Simulation summary

hafnium zirconium nitride (HfZr5N6) [P4/mmm, No. 123] by LDA → density of states within about 0.4 eV of the Fermi level 0.310 states/eV per atom
zirconium platinum silicide (ZrPt6Si4) [P-6m2, No. 187] by PBEsol → shear modulus (Hill average) 49.69 GPa, Young's modulus (Hill average) 138.8 GPa, elastic constant C11 296.3 GPa, elastic constant C12 202.5 GPa, elastic constant C13 176.2 GPa, elastic constant C33 309.4 GPa
Mg2RuCd [Imm2] by r2SCAN-L → volume 17 Å³/atom
potassium lithium beryllium antimonide (KLiBe2Sb2) [P-3m1, No. 164] by PET-OMAD-S+D3(BJ) (machine-learned potential) (remark: without LO-TO splitting) → highest zone-center phonon frequency 478 cm-1
chalcopyrite MgSiN2 by r2SCAN → volume 11 Å³/atom
ScRhNiHg [F-43m] by PBEsol (remark: without LO-TO splitting) → highest zone-center phonon frequency 216 cm-1
B3AlP3As [Amm2, No. 38], pressurized to 4.5 GPa by WC → volume 14 Å³/atom
Sr2Mn3As2O2 [I-4m2, No. 119] by HISS → volume 19 Å³/atom
rutile HfO2 [P42/mnm], at 2.5 GPa by PET-OMat-S (machine-learned potential) → volume 13 Å³/atom; vs experiment: HfO2 (P21/c) at ambient pressure: volume = 11.53 Å³/atom (diffraction)
FeCN2 [R-3m], on the lattice of MnCN2 by PET-OMat-S (machine-learned potential) → highest zone-centre vibration of the computed cell 1997 cm⁻¹
TiGeO4 [I-4m2, No. 119] by HISS → calculated smallest direct gap 5.221 eV
Lu2Ge2O7 [C2/m] by EV93 → calculated smallest direct gap 4.475 eV
Zr8LiPdAg2 intermetallic [I4/mmm, No. 139] by PBEsol → formation energy -0.2 eV/atom
Mg2Ga2O5 [R3m] by PBEsol → static dielectric constant 13
Sc2MgSe4 [R3m] by SCAN+rVV10 → volume 26 Å³/atom
palladium copper antimonide (PdCu4Sb) [F-43m, No. 216], pressurized to 12 GPa by MACE-MPA-0 (machine-learned potential) → lowest optical phonon at the zone centre (negative if imaginary) 64.86 cm⁻¹